Calculated properties

According to HSE06, Ga3AlN4 [Amm2] has a theoretical band gap of 3.52 eV. In the lab, Ga3AlN4 (alloy, P63mc) shows a band gap of 3.95 eV (film, 106 nm, 300 K, spectroscopic ellipsometry).
According to N12, MgZnSi2SbP3 [P1] has a formation energy of -0.19 eV per atom.
According to r2SCAN+rVV10, CSe [P213] has a lowest optical phonon at the zone centre (negative if imaginary) of 29.84 cm⁻¹.
At the r²SCAN level, Na3Sr3AsSb2 [P-62m] shows a hole mass (harmonic mean over directions) of 0.293 m_e.
At the B1WC level, GaAl3As3Sb [P3m1] ((0001) plane strained biaxially by +2.4%) shows a theoretical band gap of 0.83 eV.
According to PET-OMat-S (machine-learned potential), Mo2Ag2Cu [I4mm] has a volume of 15.5 Å³ per atom.
At the PET-OMat-S (machine-learned potential) level, NbCoIrSi2 [I-4m2] shows a volume of 14.1 Å³ per atom.
According to r2SCAN+D3(BJ), InGaS3 [Cmc2_1] ([100] axis strained uniaxially by -1%) has a lowest optical phonon at the zone centre (negative if imaginary) of 42.55 cm⁻¹.
According to r²SCAN, MgCd3HgO5 [P1] (remark: doubtful: the gap is so narrow that the bands may be inverted) has a hole mass (harmonic mean over directions) of 0.244 m_e.
At the r2SCAN+D3(BJ)+SOC level, NaBa4CuC2O10 [I-42m] (under an applied pressure of 6 GPa) shows a volume of 13.5 Å³ per atom.
At the PBEsol level, SiN2 [Pa-3] (+1.2% biaxial strain in the (001) plane) shows a lowest optical phonon at the zone centre (negative if imaginary) of 391.7 cm⁻¹, a mean electronic relative permittivity of 5.648 and a long-wavelength refractive index (mean over directions) of 2.377.
According to PBEsol, Ca2SbBr [P4/mmm] has a bulk modulus of 36 GPa.
At the PET-OMAD-S (machine-learned potential) level, Al3InP4 [Cm] shows a longitudinal speed of sound in a polycrystal of 6.437 km/s, a transverse speed of sound in a polycrystal of 3.478 km/s and an elastic Debye temperature of 414.9 K.
At the rev-vdW-DF2 level, Ta2Nb3 [Fmmm] shows a theoretical band gap of 0.00 eV.
According to PBEsol, Ba2YZrO6 [C2/m] ((001) plane strained biaxially by -2.4%) (remark: without LO-TO splitting) has a highest zone-center phonon of 727 cm⁻¹.
According to PBEsol, LuAuSi [P63/mmc] has a shear modulus (Hill average) of 54.08 GPa, a Young's modulus (Hill average) of 139.9 GPa, an elastic constant C11 of 237.9 GPa, an elastic constant C12 of 110.1 GPa, an elastic constant C13 of 74.54 GPa and an elastic constant C33 of 113.0 GPa.